Calculated properties

compound	space group	system	method	remark	ε(0)	measured
GaAsS3Se	P1, #1	-	r²SCAN	-	8.7	-
Mg3PI3	Pm, #6	-	GGA-PBEsol	-	7.2	-
red ZnP2	-	+4.5% shear deformation between [001] and [100]	r²SCAN	-	10.0	unstrained ZnP2 (P21/c): static permittivity = 9.3 (along c)
Mg2Zn2SnGeO8	C2/m	-	r²SCAN	-	10.1	-
AuAsS2	P-1	-	GGA-PBEsol	-	22.0	-
La2TeSeO6F2	P1, #1	-	GGA-PBEsol	-	9.3	-
trigonal K2SiH6	-	-	r2SCAN+D3(BJ)	-	6.3	-
tI16-B2CO	-	at 2.5 GPa	r²SCAN	-	12.7	-
ordered SrBr0.75Cl1.25	Pm, #6	+3.6% shear deformation between [100] and [010]	GGA-PBEsol	-	6.3	-
NaBC	P6_3/mmc, #194	+1.5% equibiaxial strain in (0001)	r²SCAN	-	11.0	-
ordered Mg0.4Cd0.6Te	I-4m2, #119	uniaxially strained by +2.4% along [100], zero transverse strain	GGA-PBEsol	doubtful	10.3	-
InGaMgO4 (indium gallium magnesium oxide)	Imma, #74	-	r2SCAN+D4	-	9.8	-
La2O3 (lanthanum oxide)	Pnma, #62	-	r2SCAN+D3(BJ)-ATM	-	37.1	La2O3 (P-3m1): static permittivity = 30 (approximate)
K4BeP2	R-3m	-	r2SCAN+D3(BJ)-ATM	-	7.6	-
SrBi2TiO6	R3	at 4 GPa	r2SCAN+D3(BJ)	-	32.7	-
CsInBr3 (cesium indium bromide)	Imm2, #44	-	GGA-PBEsol	-	5.6	-
ordered Sc0.2In0.4Ga0.4N	R3m, #160	-	GGA-PBEsol	doubtful	13.1	-
ordered ZnS0.25Se0.5Te0.25	I-42m, #121	[001] axis strained uniaxially by -2%	r²SCAN	-	9.7	-
NaCs2AsBr2Cl4	I4/mmm, #139	-	GGA-PBEsol	-	11.7	-
SrSnO3 (strontium tin oxide)	C2/m, #12	cell parameters taken from CaSnO3	GGA-PBEsol	-	11.5	unstrained SrSnO3 (perovskite, Pnma): static permittivity = 18 (ceramic, 293 K, at 1 MHz)
GaNbO4	I-4	+2% uniaxial strain along [110], other dimensions held	GGA-PBEsol	-	4.4	-
InGaSTe	Pm	+2% biaxial strain in the (001) plane, other dimensions held	GGA-PBEsol	doubtful	20.3	-
CaBa2B2O6	R-3m, #166	-	GGA-PBEsol	-	13.0	-
AgCu2PS4	Pmn21	+2.4% uniaxial strain along [010], other dimensions held	GGA-PBEsol	doubtful	11.1	-
TiCdLiNaO4	I-4, #82	-	r²SCAN	-	7.6	-
CuYOS	P4/nmm, #129	at 5 GPa	GGA-PBEsol	-	17.3	-
NaLi2YP2 (sodium lithium yttrium phosphide)	P-3m1, #164	cell parameters taken from NaLi2AcP2	r²SCAN	-	41.8	-
Ga3InN4	R3m	-	r²SCAN	doubtful	11.2	-
Sn2CN4	Aea2, #41	-	r²SCAN	-	10.4	-
Rb2ZrCl6 (rubidium zirconium chloride)	P-3m1, #164	-	r²SCAN	-	8.5	-
Na2PbSnCl6 (sodium lead tin chloride)	R3, #146	[0001] axis strained uniaxially by -3%	r²SCAN	-	17.6	-
Cu2ZnCl4 (copper zinc chloride)	P-42m, #111	-	r2SCAN+D3(BJ)	-	6.1	-